Calculated properties

crystal	space group	system	experimental value	functional	result
delafossite CuO2Sc	R-3m	at 6 GPa	CuO2Sc (3-layer polytype, R-3m) at ambient pressure: a = 3.216, c = 17.089 Å (diffraction)	DFT-PBE	cell length a 3.162 angstrom; cell parameter along the c axis 17.56 angstrom; ρ_calc 4.603 g cm⁻³; average distance from each atom to its closest neighbor 1.986 angstrom
C5Ta4Zr	R-3m	-	-	DFT-PBE	cell length a 3.195 angstrom; cell parameter along the c axis 39.18 angstrom; ρ_calc 12.59 g cm⁻³; average distance from each atom to its closest neighbor 2.249 angstrom; minimum distance from Zr to its nearest neighbors 2.322 angstrom; first-shell Zr bond distance (max.) 2.322 angstrom
GaAlAsSb	R3m	+3% biaxial strain in the (0001) plane	-	DFT-PBEsol	cell length a 4.296 angstrom; cell parameter along the c axis 20.19 angstrom; ρ_calc 4.529 g cm⁻³; average distance from each atom to its closest neighbor 2.537 angstrom; minimum distance from Al to its nearest neighbors 2.575 angstrom; first-shell Al bond distance (max.) 2.671 angstrom
LiNb2AgO6	R32	+2% uniaxial strain along [0001]	-	DFT-PBEsol	cell length a 5.299 angstrom; cell parameter along the c axis 14.06 angstrom; ρ_calc 5.777 g cm⁻³; average distance from each atom to its closest neighbor 2.023 angstrom; minimum distance from Nb to its nearest neighbors 1.984 angstrom; first-shell Nb bond distance (max.) 2.000 angstrom
GeSi	P-3m1	biaxially strained by -1.2% in the (0001) plane	-	DFT-PBEsol	cell length a 3.869 angstrom; cell parameter along the c axis 12.97 angstrom; ρ_calc 3.979 g cm⁻³; average distance from each atom to its closest neighbor 2.379 angstrom; minimum distance from Ge to its nearest neighbors 2.382 angstrom; first-shell Ge bond distance (max.) 2.459 angstrom
O6PbSrTi2	P4/mmm	biaxially strained by -2% in the (001) plane	-	DFT-r2SCAN	cell length a 3.847 angstrom; cell parameter along the c axis 7.977 angstrom; ρ_calc 6.844 g cm⁻³; average distance from each atom to its closest neighbor 2.097 angstrom; minimum distance from Pb to its nearest neighbors 2.720 angstrom; first-shell Pb bond distance (max.) 2.801 angstrom
Li2O6TiW	R3	[0001] axis strained uniaxially by -0.75%	-	DFT-PBE	cell length a 5.120 angstrom; cell parameter along the c axis 13.61 angstrom; ρ_calc 5.508 g cm⁻³; average distance from each atom to its closest neighbor 1.891 angstrom; minimum distance from Li to its nearest neighbors 2.052 angstrom; first-shell Li bond distance (max.) 2.274 angstrom
CdHgMgSe3	P3m1	biaxially strained by +0.8% in the (11-20) plane	-	DFT-r2SCAN	cell length a 4.330 angstrom; cell parameter along the c axis 10.60 angstrom; ρ_calc 5.584 g cm⁻³; average distance from each atom to its closest neighbor 2.628 angstrom; minimum distance from Cd to its nearest neighbors 2.657 angstrom; first-shell Cd bond distance (max.) 2.666 angstrom
CoPt2Fe	R-3m	-	-	DFT-PBEsol	cell length a 2.675 angstrom
TaVO5	C2/m	+1% biaxial strain in the (001) plane	-	DFT-PBE	cell length a 8.231 angstrom; unit-cell parameter b 6.602 angstrom; cell parameter along the c axis 8.586 angstrom; ρ_calc 4.484 g cm⁻³; average distance from each atom to its closest neighbor 1.790 angstrom; minimum distance from Ta to its nearest neighbors 1.837 angstrom
Ag2EuSbSn3	Pnma	-	-	PBE+U	cell length a 20.42 angstrom; unit-cell parameter b 4.764 angstrom; cell parameter along the c axis 7.575 angstrom
O2SnZn	P4mm	at 4 GPa	-	rev-vdW-DF2	cell length a 3.849 angstrom; cell parameter along the c axis 4.061 angstrom; ρ_calc 5.965 g cm⁻³; average distance from each atom to its closest neighbor 2.062 angstrom; minimum distance from Sn to its nearest neighbors 2.223 angstrom; first-shell Sn bond distance (max.) 2.223 angstrom
Ge5La2Ni3	Ibam	-	-	DFT-PBE	cell length a 9.885 angstrom; unit-cell parameter b 12.00 angstrom; cell parameter along the c axis 6.038 angstrom
FeO5PbV	C2/m	-	-	PBE+U	cell length a 11.01 angstrom; unit-cell parameter b 5.710 angstrom; cell parameter along the c axis 7.762 angstrom; ∠(a, c) of the conventional cell 103.4 °
FeNi	C2/m	biaxially strained by -1.5% in the (001) plane	unstrained FeNi (tetrataenite, P4/mmm): density = 8.28 g/cm³	DFT-PBEsol	cell length a 8.075 angstrom; unit-cell parameter b 2.440 angstrom; cell parameter along the c axis 4.372 angstrom; ρ_calc 8.945 g cm⁻³; average distance from each atom to its closest neighbor 2.390 angstrom; minimum distance from Fe to its nearest neighbors 2.390 angstrom
herzenbergite (SSn)	-	-	a = 11.4, b = 4.091, c = 4.21 Å (diffraction, on the paper's own axes), density = 5.197 g/cm³ (herzenbergite, GeS type, 298 K, X-ray diffraction)	rev-vdW-DF2	cell length a 11.31 angstrom; unit-cell parameter b 4.024 angstrom; cell parameter along the c axis 4.317 angstrom; ρ_calc 5.095 g cm⁻³; average distance from each atom to its closest neighbor 2.651 angstrom; minimum distance from Sn to its nearest neighbors 2.651 angstrom